| Compound | Symmetry | experiment | Theory | Remark | Formation enthalpy [eV/atom] |
|---|---|---|---|---|---|
| ordered In₀.₅Ga₀.₅P₀.₅As₀.₅ | R3m, no. 160 | - | DFT (PBE) | - | -0.30 |
| ZrW3O8 | P1 | - | DFT (PBEsol) | - | -2.13 |
| ZrTe2 | Cmce | ZrTe2 (P-3m1): formation enthalpy -294.1 kJ/mol (powder, 298.15 K, fluorine combustion calorimetry) | r²SCAN+D3(BJ) | - | -1.05 |
| Hf₅B₄N | R3̄m, no. 166 | - | DFT (PBEsol) | - | -0.78 |
| wurtzite ZnO | P63mc | formation enthalpy -350.5 kJ/mol, or -1.816 eV/atom (hexagonal, 298 K) | r2SCAN meta-GGA | - | -1.63 |
| Au₃AsSe₄ | I4̄2m, no. 121 | - | DFT-LDA | doubtful: it includes the strain energy of another functional's geometry | 0.14 |
| ordered Mg₀.₅Cd₀.₅GeO₂ | P4mm, no. 99 | - | DFT-LDA | - | -1.47 |
| NaNiVO4 | Cmcm | - | DFT (PBEsol) | - | -1.77 |